DFT results

When ScGe₂NbO₈ (I4̄) (-1% strain applied along the [001] axis) is calculated with DFT-PBE (remark: doubtful), the hole effective mass (harmonic mean over directions) is 4.044 mₑ.
When Cu₃TaAs₂I₂ (Cc) is calculated with DFT-PBEsol, the hole effective mass (harmonic mean over directions) is 0.558 mₑ and the relative energy vs. Cmm2 ordering is 4.460 meV/atom.
When SnNbS₂Se₂ (P3m1) is calculated with r2SCAN+D3(BJ), the enthalpy of formation is -0.62 eV per atom.
When FePtNi₄ (P3m1) (under biaxial strain of -1% in the (0001) plane) is calculated with DFT-PBE, the calculated band gap is 0.00 eV.
We ran DFT-PBEsol on a sheet of TeI and found that its hole effective mass (harmonic mean over directions) is 1.044 mₑ.
In experiments on unstrained Te (P3121), the volume is 33.94 Å³/atom (diffraction). We ran DFT-PBEsol on trigonal Te (P3121) (+2.25% uniaxial strain along [1-100]) and found that its mean atomic volume is 32.4 Å³/atom.
In the lab, ZnTe (F-43m) shows a band gap of 2.26 eV. When zinc-blende ZnTe is calculated with DFT (LDA), the calculated band gap is 1.38 eV.
We ran DFT-PBE on LuHgSn (F4̄3m) and found that its density of states within about 0.2 eV of the Fermi energy is 0.635 states/eV per atom and its Fermi-surface average of vF is 6.077 10⁵ m/s.
We ran PET-OMat-S (machine-learned potential) on half-Heusler NbFeBi and found that its VRH shear modulus G is 66.30 GPa, its VRH-averaged elastic modulus E is 175.2 GPa, its c11 is 306.7 GPa, its c12 is 92.06 GPa, its c44 is 47.53 GPa and its ν (Hill average) is 0.322.
When PbTiO3 (P4mm) is measured, the formation enthalpy is -1191 kJ/mol, or -2.468 eV/atom (single crystal, 298 K, Knudsen effusion mass spectrometry with DSC heat capacities). We ran DFT (r2SCAN) on cubic PbTiO3 (Pm-3m) and found that its enthalpy of formation is -2.56 eV per atom.
We ran DFT-PBE on Ti₂PtPdSi₄ (Pm) (at 10 GPa) and found that its mean atomic volume is 14.0 Å³/atom.
We ran DFT-PBE on LuNaSSe (I4₁md) and found that its hole effective mass (harmonic mean over directions) is 0.528 mₑ.
When Li₅AsO (F4̄3m) is calculated with MACE-MPA-0 (machine-learned potential), the mean atomic volume is 16.0 Å³/atom.
When TaMoS₄ (Pm) is calculated with DFT (LDA), the density of states within about 0.2 eV of the Fermi energy is 0.449 states/eV per atom.
We ran PET-MAD-S 1.6+D3(BJ) (machine-learned potential) on CdI2-type platinum(IV) oxide (under biaxial strain of +2.4% in the (0001) plane) and found that its wavenumber of the lowest-lying optical phonon at the Brillouin zone centre (negative if imaginary) is 486.7 cm^-1.
When AgInI₂ (I4/mcm) (under biaxial strain of +2% in the (110) plane) is calculated with DFT (r2SCAN), the relative change in the (110) interplanar spacing is -1.631 %.
We ran DFT (LDA) on CuLi2Sn (Fm-3m) and found that its density of states within about 0.2 eV of the Fermi energy is 0.274 states/eV per atom and its Fermi-surface average of vF is 10.85 10⁵ m/s.
When MnCo₄Ni₃ (P4̄m2) (-1% strain applied along the [001] axis) is calculated with DFT-PBEsol, the density of states within about 0.2 eV of the Fermi energy is 0.960 states/eV per atom, the spin polarisation in the vicinity of the Fermi level is -26.01 %, the highest spin magnetic moment among all atomic sites is 3.006 Bohr magnetons, the strain energy is 0.556 meV/atom and the uniaxial stress (tension positive) is -1.578 GPa.
We ran DFT-PBEsol on W₂Si₃C₅ (I4̄m2) (under biaxial strain of -2% in the (001) plane) and found that its mean in-plane stress (negative in compression) is -7.632 GPa.
We ran DFT-PBEsol on a two-dimensional (2D) nanosheet of SbVSe₄ (remark: not the ground state) and found that its density of states within about 0.2 eV of the Fermi energy is 0.690 states/eV per atom, its spin polarisation in the vicinity of the Fermi level is 37.99 % and its highest spin magnetic moment among all atomic sites is 0.942 Bohr magnetons.
We ran DFT-PBEsol on Fe3Co3Ga2C (P4mm) and found that its density of states within about 0.2 eV of the Fermi energy is 0.716 states/eV per atom, its spin polarisation in the vicinity of the Fermi level is -61.64 % and its highest spin magnetic moment among all atomic sites is 2.457 Bohr magnetons.
We ran PBE+D3(BJ) on WSeTe (P6₃mc) (under biaxial strain of -0.75% in the (0001) plane) and found that its strain energy is 1.520 meV/atom and its mean in-plane stress (negative in compression) is -1.502 GPa.
When Nb₄VC₅ (R3̄m) is calculated with DFT-PBEsol, the mean atomic volume is 10.6 Å³/atom.
We ran PET-MAD-S 1.6 (machine-learned potential) on ordered Ga₁.₅Al₀.₅NAs (Cmm2) and found that its mean atomic volume is 16.3 Å³/atom.